{"compound": "monoclinic Al₈CaBa", "space_group": "C2/m", "method": "PBE", "cell volume per atom [A^3/atom]": 22.6}
{"compound": "tetragonal Sn₂AuAgNi₄", "space_group": "P4/mmm", "system": "-1.5% biaxial strain in the (001) plane", "method": "PBE", "strain perpendicular to the (001) plane [%]": 2.872}
{"compound": "spinel CdAl2S4", "space_group": "Fd-3m", "method": "PBE", "E_form [eV atom⁻¹]": -0.95}
{"compound": "TaWS4", "space_group": "P-6m2", "system": "+3% biaxial strain in the (0001) plane", "method": "PBE+D3(BJ)", "density of states within about 0.2 eV of the Fermi energy [states/eV per atom]": 0.406, "strain energy [meV atom⁻¹]": 26.83, "mean in-plane normal stress in the tension-positive convention [GPa]": 7.655}
{"compound": "monoclinic Ti₃ZrSi₃Ge", "space_group": "Pm", "system": "-0.8% biaxial strain in the (001) plane", "method": "PET-OMat-S (machine-learned potential)", "cell volume per atom [A^3/atom]": 15.9}
{"compound": "rhombohedral Fe₂BiLaO₆", "space_group": "R32", "system": "-0.8% biaxial strain in the (0001) plane", "method": "PBEsol", "unit-cell edge length a [angstrom]": 5.417, "c lattice constant [angstrom]": 13.10, "ρ [g/cc]": 8.312, "mean NN distance [angstrom]": 2.024, "minimum first-shell distance around O [angstrom]": 1.924, "distance from oxygen to the furthest atom in its first coordination sphere [angstrom]": 1.942}
{"compound": "Ge4S3Te", "space_group": "R-3m", "method": "PBEsol", "frequency of the lowest Γ-point optical mode (negative values denote imaginary frequencies) [1/cm]": -106.4}
{"compound": "monoclinic V₂TiWO₈", "space_group": "P2/m", "system": "at 8 GPa", "method": "TPSS", "density of states within about 0.4 eV of the Fermi energy [states/eV per atom]": 0.406, "DOS spin polarization near EF [%]": 77.86, "largest local magnetic moment (spin contribution) [μB]": 1.356}
{"compound": "perovskite AlSc₃N", "system": "on the lattice of Sc3InN", "method": "PET-OMat-S (machine-learned potential)", "modulus of rigidity (Hill average) [GPa]": 79.91, "E_VRH [GPa]": 186.3, "elastic modulus C11 [GPa]": 193.5, "elastic modulus C12 [GPa]": 42.52, "elastic modulus C44 [GPa]": 83.02, "experiment": "unstrained AlSc3N (cubic, Pm-3m): Young's modulus = 249 GPa"}
{"compound": "FeGe2", "space_group": "Fmmm", "system": "-1% biaxial strain in the (001) plane", "method": "PBEsol", "theoretical E_gap [eV]": 0.00, "experiment": "unstrained FeGe2 (I4/mcm): band gap = 0 eV (metallic, no gap)"}
{"compound": "orthorhombic InS", "method": "HSE06+D3(BJ)", "theoretical E_gap [eV]": 1.62, "experiment": "band gap = 2.11 eV (orthorhombic, single crystal, 10 K, optical absorption)"}
{"compound": "Mg4S2SeTe", "space_group": "P3m1", "method": "HSE06", "theoretical E_gap [eV]": 2.22}
{"compound": "SnSe₂", "system": "2D slab, +3% biaxial strain in its plane", "method": "HSE06", "VBM depth below vacuum [eV]": 6.76}
{"compound": "ScTaO4", "space_group": "I41md", "method": "HSE06", "theoretical E_gap [eV]": 4.77}
{"compound": "chalcopyrite MgGeAs₂", "system": "on the lattice of MgSiAs2", "method": "WC", "elastic modulus C13 [GPa]": 64.84, "elastic modulus C33 [GPa]": 73.42, "elastic modulus C44 [GPa]": 36.61, "Poisson's ratio from the Hill-averaged bulk and shear moduli": 0.360, "polycrystalline longitudinal sound velocity [km s⁻¹]": 4.841, "transverse acoustic velocity vT in polycrystalline form [km s⁻¹]": 2.261}
{"compound": "cubic perovskite NbSrO₃", "system": "+1.2% biaxial strain in the (001) plane", "method": "PET-OMat-S (machine-learned potential)", "strain energy [meV atom⁻¹]": 4.083, "mean in-plane normal stress in the tension-positive convention [GPa]": 3.966}
{"compound": "hexagonal Ag₃I₂Br", "space_group": "P-6m2", "method": "PBE", "remark": "doubtful", "mean electronic dielectric constant ε∞": 6.984}
{"compound": "monoclinic SnGe₃Te₄", "space_group": "C2/m", "method": "MACE-MPA-0 (machine-learned potential)", "frequency of the lowest Γ-point optical mode (negative values denote imaginary frequencies) [1/cm]": -52.27}
{"compound": "orthorhombic Ni₄PdPtFe₂", "space_group": "Pmmm", "system": "-1% biaxial strain in the (001) plane", "method": "PET-OMat-S (machine-learned potential)", "strain energy [meV atom⁻¹]": 1.850, "mean in-plane normal stress in the tension-positive convention [GPa]": -2.420}
{"compound": "rhombohedral MoSeTe", "space_group": "R3m", "method": "PET-OMat-S+D3(BJ) (machine-learned potential)", "cell volume per atom [A^3/atom]": 21.8}
{"compound": "monoclinic Nb₂ZrHfO₈", "space_group": "Cm", "method": "r2SCAN", "remark": "doubtful: it includes the strain energy of another functional's geometry", "E_form [eV atom⁻¹]": -3.22}
{"compound": "orthorhombic AlOCl", "space_group": "Pmmn", "system": "-2% uniaxial strain along [100]", "method": "r2SCAN+rVV10", "remark": "without LO-TO splitting", "highest optical phonon frequency at Γ [1/cm]": 820}
{"compound": "orthorhombic Al₃Ru₂Ti₃", "space_group": "Pmm2", "system": "-0.8% uniaxial strain along [100]", "method": "PBEsol", "net magnetization [Bohr magnetons per atom]": 0.01}
{"compound": "tetragonal HfAl₂BaO₆", "space_group": "P4/mmm", "system": "at 5 GPa", "method": "r2SCAN", "cell volume per atom [A^3/atom]": 10.2}
{"compound": "trigonal Bi₃Te₂Se", "space_group": "P3m1", "system": "-1.5% uniaxial strain along [1-100]", "method": "PBE+D3(BJ)", "average Poisson strain [%]": 0.520}
{"compound": "monoclinic NiPtGeSi", "space_group": "Pm", "system": "+1.5% biaxial strain in the (001) plane", "method": "PET-OMat-S (machine-learned potential)", "strain energy [meV atom⁻¹]": 4.268, "mean in-plane normal stress in the tension-positive convention [GPa]": 3.050}
{"compound": "rhombohedral Mn₆TeSe₅", "space_group": "R32", "method": "r2SCAN", "theoretical Eg^dir [eV]": 1.398}
{"compound": "B4N3P", "space_group": "Cm", "system": "-0.75% biaxial strain in the (001) plane", "method": "optB88-vdW", "average electron effective mass [m_e]": 0.45}
{"compound": "monoclinic Hg₂Pb₃Te₅", "space_group": "C2/m", "system": "-2.4% biaxial strain in the (100) plane", "method": "r2SCAN", "density of states within about 0.2 eV of the Fermi energy [states/eV per atom]": 0.242}
{"compound": "PtS2", "space_group": "P-3m1", "system": "+1.6% uniaxial strain along [1-100]", "method": "r2SCAN+rVV10", "remark": "doubtful: it relaxed to a cell whose proportions differ from the given one's by over 8%", "cell volume per atom [A^3/atom]": 18.7, "experiment": "unstrained PtS2 (P-3m1): volume = 18.26 Å³/atom (diffraction)"}
{"compound": "monoclinic AlGa₃N₄", "space_group": "Pm", "system": "+1% biaxial strain in the (001) plane", "method": "HSE06@PBE", "theoretical E_gap [eV]": 3.57, "experiment": "Al0.25Ga0.75N (alloy, amorphous): optical gap = 4.1 eV (film, from transmission cutoff near 300 nm, UV-visible transmission)"}
{"compound": "tetragonal SrCaO₄", "space_group": "I422", "system": "-1.5% uniaxial strain along [001]", "method": "PBEsol", "average Poisson strain [%]": 0.218}